Simulation summary

VOCl [Pmmn, #59] / HSEsol / lattice constant a: 3.265 Å / lattice constant b: 3.731 Å / lattice constant c: 8.411 Å; vs experiment: a = 3.295 Å (powder X-ray Rietveld refinement, on the paper's own axes)
inverse spinel CuFe2O4 [Imma, #74] / HSE06+D3 (remark: D3 may have made this false) / calculated band gap: 2.6 eV